DFT results

compound, symmetry, case, method, remark, result, experiment
Al3Ta3N8, R-3m, -, GGA-PBE, -, calculated widest gap near the Fermi level 1.360 eV; calculated gap between filled and empty levels 1.360 eV, -
MgHfN2, I-42d, "(110) surface, 6.9 Å film", optB88-vdW, doubtful: it includes the strain energy of another functional's geometry, surface energy 2.0 J/m2, -
Co, Fm-3m, -, GGA-PBEsol, -, density of states within about 0.4 eV of the Fermi level 1.142 states/eV per atom; spin polarisation near the Fermi level -60.56 %; largest spin moment on one atom 1.669 μB, "Co (cubic close-packed (fcc), nanocrystalline, Fm-3m): ordered moment = 1.8 μB (film, 21.6 nm, for Co, 300 K, SQUID magnetometry)"
monoclinic Cd4S2SeTe, No. 8, -, PET-OMat-S+D3(BJ) (machine-learned potential), -, formation energy -0.5 eV/atom, -